When HfNb$_{3}$C$_{3}$ (Pm$\bar{3}$m) is calculated with r2SCAN, the volume is 13 Å³ per atom.
We ran r2SCAN+U on Ni$_{2}$NbBO$_{6}$ (Pnma) and found that its bulk modulus is 194 GPa.
We ran r2SCAN on a neutral Va$_{\mathrm{Ni}}$ center in W$_{4}$Ni$_{5}$Pt$_{3}$ (P2) (Ni-rich conditions) and found that its defect formation energy is 1.8 eV.
When AgBi$_{23}$Al$_{8}$O$_{48}$ (Pm) is calculated with r2SCANh, the volume is 15 Å³ per atom.
We ran r2SCAN on CaV3O6 (C2/m) and found that its largest atomic moment is 1.23 μB, its magnetisation is 0.00 T and its lead of parallel spins over the best other order is -7 meV per magnetic atom.
When C$_{53}$O (R3m) is calculated with HSE06, the volume is 6 Å³ per atom.
We ran r2SCAN on the (11$\bar{2}$0) facet of Zr$_{3}$Ti$_{2}$Si$_{3}$ (P6$_{3}$/mcm) and found that its surface energy is 2.4 J/m².
Measurements on SrGa4O7 (C2/c) find a volume of 14.11 Å³/atom (diffraction). We ran HSE06 on SrGa$_{4}$O$_{7}$ (C2/c) and found that its volume is 14 Å³ per atom.
We ran r2SCAN on Ni$_{6}$SnSb (P4/mmm) and found that its bulk modulus is 188 GPa.
We ran r2SCAN on Ni3SnGe (Pmma) and found that its volume is 14 Å³ per atom.
We ran r2SCAN on the (001) facet of CsRuIrAs$_{2}$ (I$\bar{4}$m2) and found that its surface energy is 0.3 J/m².
When LiCa$_{7}$Mg$_{16}$F$_{48}$ (P1) is calculated with r2SCAN (remark: the magnetic order is undecided), the net moment is 0.0 μB per atom.
When Cs$_{2}$RbPb$_{4}$CuF$_{12}$ (C2/m) is calculated with PBE0, the calculated band gap is 4.7 eV.
When Al5Si18C20PN4 (Pm) is calculated with r2SCAN, the volume is 10 Å³ per atom.
When the (112) facet of Ca$_{4}$Sn$_{3}$Te$_{7}$ (I4/mmm) is calculated with r2SCAN+rVV10 (remark: perhaps lowered by a distortion), the surface energy is 0.4 J/m².
We ran r2SCAN on Co18Ag20Ge3 (P-3) (remark: the magnetic order is undecided) and found that its largest atomic moment is 1.97 μB, its magnetisation is 0.63 T, its size of the spin polarisation at Fermi level is 43 % and its lead of parallel spins over the best other order is 0.0 meV per magnetic atom.
When the (100) facet of TlHf$_{2}$S$_{4}$ (P2/c) (differently terminated) is calculated with r2SCAN, the surface energy is 0.2 J/m².
We ran r2SCAN on Sc$_{4}$SiS$_{2}$ (Cmcm) and found that its volume is 19 Å³ per atom.
When Pb$_{2}$Lu$_{11}$Y$_{11}$O$_{36}$ (Pm) is calculated with r2SCAN, the volume is 15 Å³ per atom.
When the (100) facet of Li$_{2}$UW$_{2}$O$_{10}$ (P$\bar{1}$) is calculated with r2SCAN, the surface energy is 0.3 J/m².
We ran HSE06 on TlBa$_{2}$ReO$_{6}$ (I4/m) and found that its calculated least direct gap is 1.96 eV.
We ran HSE06 on Ba$_{7}$Cu$_{8}$ZnSi$_{16}$O$_{48}$ (P1) (remark: the magnetic order is undecided) and found that its net moment is 0.0 μB per atom.
When NiPt3Sn4 (P-3m1) is calculated with PBEsol, the energy of formation is -0.5 eV per atom.
When NbRh (P4/mmm) is calculated with r2SCAN, the spin polarisation of the current, negative for the minority spin is 0.00 %, the lowest plasma frequency of any direction is 7.62 eV, the highest plasma frequency of any direction is 7.81 eV, the resistivity times mean free path is 5.8 10⁻¹⁶ Ω m², the resistivity times mean free path, along the best axis is 5.7 10⁻¹⁶ Ω m² and the resistivity times mean free path, along the worst axis is 5.9 10⁻¹⁶ Ω m².
We ran r2SCAN+rVV10 on the (01-12) surface of Cs2Ag (P-3m1) and found that its work function is 1.9 eV.
When Gd13Sc3O24 (R-3) is calculated with r2SCAN, the energy of formation is -3.7 eV per atom.
We ran r2SCAN+rVV10 on Mg$_{7}$Al$_{2}$W$_{4}$Mo$_{4}$N$_{18}$H$_{2}$ (P$\bar{3}$m1) and found that its density is 7.51 g/cm³, its energy above competing phases is 26 meV/atom and its cohesive energy is 5.65 eV/atom.
We ran a search for hops corrected in HSE06 (with a learned potential, which alone relaxed some or all structures) on Sn7Nb12O44 (P-1) (ion: Cu, by: interstitial, directions: 1) and found that its migration barrier for interstitial Cu along the easiest path, by HSE06 is 1.68 eV.
We ran r2SCAN+rVV10 on ordered GaSb$_{0.5}$P$_{0.5}$ (Pna2$_{1}$) and found that its net moment is 0.0 μB per atom.
When the (211) surface of FeNiAl2 (P4/mmm) is calculated with r2SCAN, the surface energy is 2.3 J/m².
When Sr$_{2}$NCl (R$\bar{3}$m) is calculated with HSE06, the calculated least direct gap is 2.92 eV.
We ran r2SCAN+rVV10 on the (001) surface of Sc5Te4Se4 (C2/m) and found that its surface energy is 0.3 J/m².